Simulation summary

compound & space group & system & theory & remark & computed energy gap [eV] & experimental value \\
\hline
Li2AlGaTe4 & I-4 & - & DFT (LDA) & - & 1.63 & - \\
MgCNi$_{3}$ & #221 & (001)-plane biaxial strain: +2%, cell clamped out of plane & DFT (LDA) & - & 0.00 & unstrained MgCNi3 (Pm-3m): band gap 0 eV (a metal, no gap) \\
Nowotny–Juza lithium zinc phosphide & - & uniaxial [001] strain of -1.5% & DFT (LDA) & - & 0.92 & unstrained LiZnP (F-43m): band gap 2.04 eV (direct) \\
Ti3Al & P63/mmc & at 3 GPa & DFT (LDA) & - & 0.00 & Ti3Al (P63/mmc) at ambient pressure: band gap 0 eV (metallic, no gap) \\
Ga2AlSb3 & P3m1 & - & GW (G₀W₀@PBE) & - & 0.85 & - \\
LiBaF3 & Pm-3m & at 8 GPa & SCAN & - & 7.47 & LiBaF3 (Pm-3m) at ambient pressure: band gap 9.8 eV \\
ZB indium phosphide & - & uniaxial [001] strain of -1.5% & PBE0@PBE & - & 1.94 & unstrained InP (cubic (-43m), F-43m): band gap 1.35 eV \\
AlB2-type scandium diboride & - & (10$\bar{1}$0)-plane biaxial strain: +1.6%, cell clamped out of plane & DFT (r2SCAN) & - & 0.00 & unstrained ScB2 (P6/mmm): band gap 0 eV (a metal, no gap) \\
HgGa$_{2}$ & #225 & - & revPBE & - & 0.00 & - \\
cubic lithium sulfide & - & - & AM05 & - & 3.32 & - \\
θ-tantalum nitride & - & uniaxial [0001] strain of +1.5% & DFT (r2SCAN) & - & 0.00 & unstrained TaN (ε, hexagonal B35): band gap 0 eV (a metal, no gap) \\
AlBAs$_{2}$ & #115 & uniaxial [100] strain of +0.5% & DFT (PBEsol) & - & 0.54 & - \\
rutile germanium dioxide & - & under an applied pressure of 12 GPa & HSE06@PBE & - & 4.07 & GeO2 (rutile, P42/mnm) at ambient pressure: band gap 4.68 eV (10 K, optical absorption) \\
ordered Sn$_{0.5}$Ge$_{0.25}$Si$_{0.25}$ & #115 & uniaxial [001] strain of +1% & DFT (LDA) & doubtful: the gap is so narrow that the bands may be crossed or inverted & 0.14 & - \\
MgZn3Te4 & I-42m & - & DFT (PBEsol) & - & 1.41 & MgZn3Te4 (alloy, F-43m): band gap 2.4 eV (UV-vis-NIR transmittance) \\
zinc-blende AlP & F-43m & +1.2% shear strain between [110] and [001] & PBEsol+D3(BJ) & - & 1.35 & unstrained AlP (zincblende, F-43m): band gap 2.43 eV (300 K, indirect) \\
YTi3N4 & Pm-3m & - & SCAN & - & 0.00 & - \\
Sc$_{2}$BiSb & #123 & - & hybrid DFT (HSE06) & - & 0.00 & - \\
LiHg & #221 & keeping the LiPb lattice & MS2 & - & 0.00 & - \\
antifluorite sodium oxide & - & - & GW (G₀W₀@PBE) & - & 3.70 & - \\
ordered Si$_{0.5}$Ge$_{0.25}$Sn$_{0.25}$ & #115 & (001) biaxial strain, ε = -1.5% & mBJ & - & 0.72 & - \\
K$_{4}$ZnAs$_{2}$ & #166 & (0001) biaxial strain, ε = +2% & DFT (PBEsol) & - & 0.69 & - \\
ScGaAl2N4 & P4mm & -1% uniaxial strain along [001] & DFT (PBE) & - & 0.71 & - \\
In2GaN3 & P-3m1 & - & HSE06@PBE & - & 1.37 & - \\
gamma-lithium metaborate & - & - & DFT (PBEsol) & - & 7.16 & LiBO2 (P21/c): optical gap 7.56 eV (vacuum-UV transmission cutoff) \\
2H-SiC & P63mc & - & PBE0 & - & 3.98 & band gap 3.2 eV (2H) \\
ordered Mg$_{0.5}$Zn$_{0.5}$Se & #156 & (0001) biaxial strain, ε = -1% & HSE06@PBE & - & 2.68 & - \\
CaC2-type barium peroxide & - & (001) biaxial strain, ε = +1.2% & PBE0@PBE & - & 4.60 & - \\
antifluorite sodium telluride & - & uniaxial [110] strain of -1.6% & DFT (PBE) & - & 1.84 & - \\
ordered In$_{0.5}$Sc$_{0.5}$N & #115 & keeping the InGaN$_{2}$ lattice & DFT (LDA) & - & 1.51 & - \\
MgAgAs-type LuNiSb & - & - & LAK & - & 0.41 & - \\
rosiaite-type lead metaantimonate & - & - & DFT (r2SCAN) & - & 2.54 & optical gap 3.54 eV (taking the edge as indirect, at an unstated temperature, by diffuse reflectance, on a powder) \\